Computed values

We ran r2SCAN on Ge2ON2 (C2/c) and found that its volume per atom is 15 A^3/atom. Measurements on Ge2ON2 (Cmc21) find a volume of 13.68 Å³/atom (diffraction).
We ran r2SCAN on Mg2ZrO3 (P-3m1, no. 164) and found that its volume per atom is 10 A^3/atom.
When InSi2Sb (P41212, no. 92) is calculated with r2SCAN+rVV10, the formation energy from the elements is 0.1 eV per atom.
We ran HSE06 on BeMn3O4 (I-42m, no. 121) and found that its maximum local moment m_max is 4.02 μB, its μ_0M_s is 0.00 T and its E(lowest non-FM order) − E(FM) is -210 meV per magnetic atom.
We ran r2SCAN on IrCuSi2 (Pmc21, no. 26) and found that its volume per atom is 14 A^3/atom.
When the (310) surface of Cr5Mn4FeH10 (P4/m) is calculated with r2SCAN, the γ_surf is 1.5 J/m^2.
When Co12Rh3Pt (Imm2) is calculated with r2SCAN, the mass per unit volume is 10.72 g cm⁻³, the formation energy with respect to competing phases is 19 meV per atom, the cohesive energy (E_coh) is 4.94 eV per atom and the Fermi-level density of states is 0.74 per eV per atom.
We ran HSE06 on Y2SnSe4 (Pmm2, no. 25) and found that its theoretical band gap is 1.1 eV.
When MgFe2Ni3Sb3 (P3m1, no. 156) is calculated with r2SCAN, the mass per unit volume is 7.33 g cm⁻³, the formation energy with respect to competing phases is 62 meV per atom, the cohesive energy (E_coh) is 3.82 eV per atom and the Fermi-level density of states is 0.27 per eV per atom.
When AlTaO4 (C2/m, no. 12) is calculated with GW (G0W0 from r2SCAN), the theoretical band gap is 6.7 eV.
We ran r2SCAN on SrHfSnS5 (P21) and found that its net spin moment is 0.0 μB per atom.
When Hf3S5 (C2/m) is calculated with r2SCAN+rVV10, the net spin moment is 0.0 μB per atom.
When SrNbVO6 (Pnc2, no. 30) is calculated with r2SCAN, the mass per unit volume is 4.25 g cm⁻³, the formation energy with respect to competing phases is 7 meV per atom and the cohesive energy (E_coh) is 6.30 eV per atom.
We ran r2SCAN on B5C36N5 (P3m1, no. 156) and found that its shear modulus is 108 GPa and its modulus of elasticity in tension is 259 GPa.
When Ni2O(SO4)2·9H2O (P1, no. 1) is calculated with HSE06+D3, the theoretical band gap is 3.0 eV.
When NiSO4 (Cmcm, no. 63) is calculated with r2SCAN+U, the mass per unit volume is 4.00 g cm⁻³ and the formation energy with respect to competing phases is -102 meV per atom. Measurements on NiSO4 (Cmcm) find a density of 4.01 g/cm³ (orthorhombic (I), X-ray density, X-ray diffraction).
When La2S3 (P-4m2, no. 115) is calculated with r2SCAN+rVV10, the volume per atom is 26 A^3/atom. Experiment gives La2S3 (Pnma) a volume of 25.78 Å³/atom (diffraction).
When Ti5Co2ZnC5 (P4/mmm, no. 123) is calculated with PBEsol, the formation energy from the elements is -0.7 eV per atom.
When Ba3Mn4Hg2As4 (P-3m1, no. 164) is calculated with r2SCAN, the formation energy from the elements is -0.8 eV per atom.
When FeO (C2/c, no. 15) is calculated with HSE06, the net spin moment is 0.0 μB per atom.
We ran r2SCAN+U on MnSc2O4 (Fd-3m, no. 227) and found that its energy lowering from the trial's own spin structure to the most stable one found, whether collinear or non-collinear is 0.0 meV per magnetic atom, its energy gain of noncollinear order at fixed geometry is 0.0 meV per magnetic atom, its noncollinear stabilization energy relative to the most stable collinear configuration is 0.0 meV per magnetic atom, its energy gain of noncoplanar order over the lowest coplanar or collinear state is 0.0 meV per magnetic atom, its ΔE = E(FM) − E(lowest order, noncollinear included) is 6 meV per magnetic atom and its net magnetization after relaxing the spin orientations is 0.00 T.
We ran r2SCAN on the (102) surface of Be5SiB2C (I-4m2, no. 119) (remark: may be polar) and found that its γ_surf is 1.6 J/m^2.
When the (001) surface of BaMo3O10 (P21/c) is calculated with r2SCAN (remark: perhaps lowered by a distortion), the γ_surf is 0.3 J/m^2.
We ran r2SCAN on the (110) surface of n = 2 Ruddlesden–Popper Sr3Ti2O7 and found that its γ_surf is 1.1 J/m^2.